{"formula": "CsLiAgCl₂I", "sg": "P2₁", "xc": "HSE", "calculated band gap [eV]": 4.36}
{"formula": "LaIr₃Ge₂", "sg": "P6/mmm", "xc": "r2SCAN+rVV10", "energy of formation [eV/atom]": -0.75}
{"formula": "Y3SbBi2", "sg": "P-3m1", "xc": "r2SCAN+SOC", "density of states within about 0.2 eV of the Fermi level [states/eV per atom]": 0.137}
{"formula": "Al₅P₂SbAs₂", "sg": "C2", "xc": "GGA-PBEsol", "volume [Å³/atom]": 22.9}
{"formula": "Al₂PbBr₆", "sg": "R3", "xc": "DFT-LDA", "energy of formation [eV/atom]": -1.23}
{"formula": "ZrNi₅", "sg": "Cmmm", "case": "under uniaxial strain of +0.8% in the [010] direction", "xc": "PET-OMAD-S (machine-learned potential)", "volume [Å³/atom]": 11.9}
{"formula": "Be2Mg2OTe3", "sg": "P-4m2", "xc": "MACE-MPA-0+D3(BJ) (machine-learned potential)", "remark": "without LO-TO splitting", "top optical phonon [cm-1]": 465}
{"formula": "La₂Cu₂GeSn", "sg": "P3m1", "case": "in the unit cell of Y₂Cu₂GeSn", "xc": "r²SCAN", "density of states within about 0.2 eV of the Fermi level [states/eV per atom]": 0.156}
{"formula": "LiGaH", "sg": "R-3m", "xc": "r²SCAN", "lattice constant a [Å]": 4.299, "mean distance from the Li site to its 4 nearest neighbours [Å]": 2.358}
{"formula": "SiGe₂", "sg": "C222₁", "xc": "GGA-PBEsol", "volume [Å³/atom]": 19.5}
{"formula": "CdZn₃S₃Se", "sg": "R3m", "case": "shear strain of +3% between the [0001] and [112̄0] directions", "xc": "r²SCAN", "calculated smallest direct gap [eV]": 1.752}
{"formula": "TaIr₂Ga", "sg": "P4/mmm", "xc": "GGA-PBEsol", "elastic constant C13 [GPa]": 202.8, "elastic constant C33 [GPa]": 402.1, "elastic constant C44 [GPa]": 139.7, "Drude plasma energy (mean over directions) [eV]": 6.682, "Drude plasma energy (in the basal plane) [eV]": 6.726, "Drude plasma energy (along c) [eV]": 6.594}
{"formula": "W₂Mo", "sg": "Cmmm", "xc": "MACE-MPA-0 (machine-learned potential)", "remark": "without LO-TO splitting", "top optical phonon [cm-1]": 238}
{"formula": "Ti₃Os", "sg": "Immm", "xc": "DFT-LDA", "lowest optical phonon at the zone centre (negative if imaginary) [cm⁻¹]": 157.2}
{"formula": "alpha-cristobalite GeO2", "sg": "P41212", "case": "-1.5% biaxial strain in the (100) plane", "measured": "unstrained GeO2 (rutile, P42/mnm): band gap 4.68 eV (10 K, optical absorption)", "xc": "HSE", "calculated band gap [eV]": 5.46}
{"formula": "W₂NbMo", "sg": "P1̄", "xc": "r²SCAN", "density [g/cm³]": 14.21, "mean distance to the nearest neighbour [Å]": 2.746, "lattice constant a [Å]": 5.289, "lattice constant b [Å]": 5.296, "lattice constant c [Å]": 5.538, "mean distance from Mo to its 8 nearest neighbours [Å]": 2.760}
{"formula": "SrGa₂SiN₄", "sg": "I4̄2m", "xc": "r²SCAN", "remark": "without LO-TO splitting", "top optical phonon [cm-1]": 834}
{"formula": "AgNCO", "sg": "Cmcm", "xc": "SCAN+rVV10", "remark": "doubtful: it relaxed to a cell whose proportions differ from the given one's by over 8%", "energy of formation [eV/atom]": 0.36}
{"formula": "Ta₂V₃N₅", "sg": "P6̄m2", "xc": "PBEsol+DMFT", "largest lasting moment of a d shell in the paramagnet [μB]": 0.034, "largest instantaneous moment of a d shell [μB]": 1.676, "mass enhancement of the quasiparticles": 1.174}
{"formula": "chalcopyrite MgSiAs2", "sg": "I-42d", "case": "-3% biaxial strain in the (110) plane, other dimensions held", "measured": "unstrained MgSiAs2 (I-42d): optical gap 1.83 eV (at an unstated temperature)", "xc": "mTASK", "calculated smallest direct gap [eV]": 2.156}
{"formula": "SrPbHf2S5O", "sg": "Imm2", "xc": "GGA-PBEsol", "volume [Å³/atom]": 21.4}
{"formula": "Zr4TiGa", "sg": "P4/mmm", "xc": "r²SCAN", "energy of formation [eV/atom]": -0.15}
{"formula": "Ti2Mn2AlGa3", "sg": "I4mm", "xc": "PBEsol+DMFT", "largest lasting moment of a d shell in the paramagnet [μB]": 2.551, "largest instantaneous moment of a d shell [μB]": 2.964}
{"formula": "Cs₂Pb₂STe₂", "sg": "C2/m", "xc": "r²SCAN", "mean electronic relative permittivity": 6.048, "long-wavelength refractive index (mean over directions)": 2.459}